{"compound": "CGeSi₄", "space_group": "P3m1", "method": "GFN1-xTB (tight binding)", "remark": "without LO-TO splitting", "highest-frequency Γ mode without LO–TO splitting [1/cm]": 518}
{"compound": "GePb₇", "space_group": "P-43m", "method": "PET-OMat-S (machine-learned potential)", "remark": "without LO-TO splitting", "highest-frequency Γ mode without LO–TO splitting [1/cm]": 155}
{"compound": "Na5CoSO2", "space_group": "P4/mmm", "system": "-1% biaxial strain in the (001) plane", "method": "MACE-MPA-0 (machine-learned potential)", "remark": "without LO-TO splitting", "highest-frequency Γ mode without LO–TO splitting [1/cm]": 650}
{"compound": "alpha-Ge", "method": "GFN1-xTB (tight binding)", "remark": "without LO-TO splitting", "highest-frequency Γ mode without LO–TO splitting [1/cm]": 228, "lab value": "highest zone-centre phonon 301 cm⁻¹ (Raman spectroscopy)"}
{"compound": "Sn₃SeTe₂", "space_group": "P-3m1", "system": "at 2 GPa", "method": "PBEsol", "remark": "without LO-TO splitting", "highest-frequency Γ mode without LO–TO splitting [1/cm]": 150}
{"compound": "CuAu-ordered InGaP₂", "space_group": "P-4m2", "method": "PBE", "remark": "without LO-TO splitting", "highest-frequency Γ mode without LO–TO splitting [1/cm]": 326, "lab value": "InGaP2 (alloy, F-43m): highest zone-centre phonon 372 cm⁻¹ (infrared transmission)"}
{"compound": "GeC", "space_group": "P3m1", "system": "-4.5% biaxial strain in the (0001) plane", "method": "r2SCAN", "remark": "without LO-TO splitting", "highest-frequency Γ mode without LO–TO splitting [1/cm]": 835}
{"compound": "Ag₃Cu₃Al₂", "space_group": "Pmm2", "method": "PET-OMat-S (machine-learned potential)", "remark": "without LO-TO splitting", "highest-frequency Γ mode without LO–TO splitting [1/cm]": 274}
{"compound": "Ta₂O₅", "space_group": "Cmmm", "system": "-1% uniaxial strain along [010]", "method": "CHGNet 0.3.0 (machine-learned potential)", "remark": "without LO-TO splitting", "highest-frequency Γ mode without LO–TO splitting [1/cm]": 801}
{"compound": "ScGaBN3", "space_group": "P-3m1", "method": "PET-OMat-S (machine-learned potential)", "remark": "without LO-TO splitting", "highest-frequency Γ mode without LO–TO splitting [1/cm]": 934}
{"compound": "CdZnTe₂", "space_group": "P3m1", "system": "+1% biaxial strain in the (0001) plane, other dimensions held", "method": "bond-order (force field)", "remark": "without LO-TO splitting", "highest-frequency Γ mode without LO–TO splitting [1/cm]": 221}
{"compound": "B2 TiOs", "space_group": "Pm-3m", "method": "r2SCAN", "remark": "without LO-TO splitting", "highest-frequency Γ mode without LO–TO splitting [1/cm]": 230}